Simulation summary

Crystal  Space group  System  Functional  Remark  Computed least direct gap [eV]  measured
strontium copper oxide (SrCu2O2)  I41/amd  -  AM05  -  1.80  band gap 3.2 eV (p-type)
marcasite-type iron diselenide  -  -  revPBE  -  0.81  -
CsCdAuS2  Cmme  on the r2SCAN+rVV10 structure  DD-RSH-CAM with spin-orbit coupling  -  3.91  -
K3B6O10Br  R3m  -  BLYP  -  5.11  -
calcium zinc nitride (CaZn2N2)  P-3m1  geometry: r2SCAN  LAK  -  1.42  band gap 1.92 eV (trigonal, isostructural to CaMg2N2, ceramic, 300 K, photoluminescence)
KCN (potassium cyanide)  Pmmn  -  LAK  -  5.88  -
PbCrO4  P21/c  -  HSE06+D3  D3 may have made this false  3.01  band gap 2.3 eV
BiSeI (bismuth selenoiodide)  Pnma  -  rVV10  -  1.33  BiSeI (Pnma): smallest direct gap 1.39 eV (film, room-temperature photoluminescence peak)
orthorhombic praseodymium scandate  -  -  HSEsol  4f levels left out  6.10  band gap 4.74 eV
Rb3Ta2AsS11  Cc  -  r2SCAN+rVV10  -  2.18  optical gap 2.21 eV (powder, electronic absorption spectroscopy)
frohbergite (iron ditelluride)  -  -  HSEsol  -  1.57  -
zircon gadolinium vanadate  -  -  PBE0  -  5.39  -
SrSn2Se4  Fdd2  on the r2SCAN+rVV10 structure  HSE06 with spin-orbit coupling  it relaxed far from the starting structure  1.91  -
beta-K2SO4-type barium orthosilicate  -  -  vdW-DF-cx  -  4.95  -
CsPbI2Br  Pnma  -  r2SCANh  -  2.62  -
rock-salt SrS  Fm-3m  on the r2SCAN+rVV10 structure  HISS  -  4.43  smallest direct gap 4.83 eV (NaCl structure, 2 K, at X)
barium indium oxide (BaIn2O4)  P21/c  geometry: r2SCAN  DD-r2SCANH with spin-orbit coupling  -  3.61  band gap 2.8 eV (monoclinic, powder, diffuse reflectance)
wurtzite-stannite Li2CdGeS4  -  -  B3LYP  -  3.57  band gap 3.15 eV
ZnBr2 (zinc bromide)  I41/acd  -  PBE0  it relaxed far from the starting structure  5.58  -
tetragonal spinel manganese(II,III) oxide  -  -  revPBE+D3  D3 may have made this false  0.85  -
KPb2Cl5 (potassium lead chloride)  P21/c  -  optB86b-vdW  it relaxed far from the starting structure  3.72  band gap 4.79 eV (monoclinic)
Ba3Er2P4S16  Pbcn  -  r2SCAN  4f levels left out  2.77  -
cubic germanium telluride  -  -  HSE06, corrected for spin-orbit coupling  -  0.30  -
cubic double perovskite barium magnesium tungstate  -  geometry: r2SCAN  G0W0 from r2SCAN, plus r2SCAN's shift by spin-orbit coupling  -  4.82  -
double perovskite Ca2AlTaO6  -  -  r2SCAN0  -  7.14  -
CsTa3O6(SeO3)2  P-3m1  geometry: r2SCAN  G0W0 from r2SCAN  -  4.76  -
cesium silver telluride (CsAg5Te3)  P42/mnm  lattice parameters and atomic positions from r2SCAN+rVV10  r2SCANh  -  0.64  -
KEuGeS4  P21  -  r2SCAN0  -  2.10  band gap 1.71 eV (monoclinic)
K2S (potassium sulfide)  Fm-3m  -  PBEsol  -  2.58  -
NaH3Se2O6 (sodium trihydrogen selenite)  P21/c  geometry: r2SCAN  CAM-B3LYP  -  9.14  optical gap 4.9 eV (single crystal, 298 K, approximate value, optical absorption edge)
TlAsSe2  P21/c  lattice parameters and atomic positions from r2SCAN+rVV10  B3LYP  it relaxed far from the starting structure  1.90  -
KV2O4(IO3)3  Ima2  -  optB88-vdW  -  1.51  -